HSE06 gives Tl₃OBr (space group No. 51) a calculated least direct gap of 1.04 eV and a calculated band gap with spin-orbit coupling of 0.94 eV.

HSE06 predicts that WHg₂Te₂O₈ (space group No. 15) has a calculated least direct gap of 4.64 eV, a calculated band gap with spin-orbit coupling of 4.62 eV, a density of 5.00 g/cm³ and an energy above competing phases of 23 meV/atom.

HSE06 predicts that Ga₅Pr₃O₁₂ (space group No. 230) (remark: 4f levels left out) has a calculated least direct gap of 4.86 eV and a calculated band gap with spin-orbit coupling of 4.85 eV.

HSE06+D3 predicts that AgCsSe (space group No. 129) has a calculated least direct gap of 1.88 eV and a density of 6.27 g/cm³.

HSE06 gives NH₃F (space group No. 166) a calculated least direct gap of 8.76 eV.

HSE06 predicts that NaSbSe₂ (space group No. 9) has a calculated least direct gap of 1.31 eV. When NaSbSe2 (Fm-3m) is measured, the band gap is 1.3 eV (298 K, approximate).

r2SCAN+rVV10 gives PdRb₂C₂ (space group No. 60) a calculated least direct gap of 1.91 eV. Experiment gives PdRb2C2 (P-3m1) a smallest direct gap of 2.77 eV (powder, diffuse reflectance).

r2SCAN gives MoPoTe (space group Pnma) a calculated least direct gap of 0.97 eV.

HSE06 gives rhombohedral PbCsF₃ a calculated least direct gap of 4.79 eV and a calculated band gap with spin-orbit coupling of 3.75 eV.

HSE06 gives PtBr2F2 (space group Cmmm) a calculated least direct gap of 1.90 eV.

HSE06 gives SiO₂ (space group No. 122) a calculated least direct gap of 7.72 eV. Experimentally, SiO2 (P42/mnm) has an optical gap of 8.75 eV (single crystal, 290 K, optical absorption threshold).

rev-vdW-DF2 predicts that PbTlSeF (space group No. 160) has a calculated least direct gap of 0.58 eV.

HSE06 gives GaLiPo₂ (space group No. 122) a calculated least direct gap of 1.40 eV.

HSE06 gives AuRbBr₃ (space group No. 12) a calculated least direct gap of 0.94 eV.

HSE06 gives LiNbO3-type TaLiO₃ a calculated least direct gap of 5.45 eV. Experimentally, it has a smallest direct gap of 4.9 eV (298 K).

HSE06 predicts that Sn₂Tl₂Te₃ (space group No. 12) has a calculated least direct gap of 0.81 eV.

HSE06 predicts that InTlI₂ (space group No. 166) has a calculated least direct gap of 2.04 eV.

HSE06+D3 predicts that Li3(NH2)2Br (space group C2) has a calculated least direct gap of 5.52 eV and a density of 2.30 g/cm³.

HSE06 predicts that SnHf₂O₅ (space group No. 38) has a calculated least direct gap of 3.61 eV.

HSE06 gives Cu₃NaTe₂ (space group No. 166) a calculated least direct gap of 1.04 eV.

HSE06 predicts that CsSb₅Te₈ (space group No. 12) has a calculated least direct gap of 0.86 eV.

HSE06 predicts that ZnGeSiO₅ (space group No. 15) has a calculated least direct gap of 5.11 eV, a density of 4.76 g/cm³ and an energy above competing phases of 62 meV/atom.

r2SCAN gives LaF₃ (space group No. 176) a calculated least direct gap of 7.43 eV. Experimentally, LaF3 (P-3c1) has a band gap of 9.7 eV.

HSE06 predicts that AlAsS₄ (space group No. 82) has a calculated least direct gap of 2.84 eV.

HSE06 gives MgCuRbSe₂ (space group No. 119) a calculated least direct gap of 2.45 eV, a density of 4.34 g/cm³ and an energy above competing phases of -37 meV/atom.

HSE06 predicts that ordered GaAs₀.₇₅P₀.₂₅ (space group No. 215) has a calculated least direct gap of 1.76 eV. Experimentally, GaAs0.75P0.25 (alloy, F-43m) has a band gap of 1.72 eV (film, photoluminescence).

HSE06 gives Cs₃BN₂ (space group No. 14) a calculated least direct gap of 2.78 eV.

HSE06 gives CdBi₂PbO₆ (space group No. 146) a calculated least direct gap of 2.78 eV.

r2SCAN+rVV10 gives PaLiP₂ (space group No. 141) a calculated least direct gap of 1.04 eV.

HSE06 predicts that cubic perovskite MnTlCl₃ (space group No. 221) has a calculated least direct gap of 5.08 eV.

HSE06+D3 gives ZrSe₂ (space group No. 164) a calculated least direct gap of 1.56 eV, a density of 5.81 g/cm³ and an energy above competing phases of -86 meV/atom. As measured, ZrSe2 (P-3m1) has a smallest direct gap of 1.61 eV and a density of 5.48 g/cm³ (hexagonal).

HSE06 predicts that PtPI (space group No. 216) has a calculated least direct gap of 1.31 eV.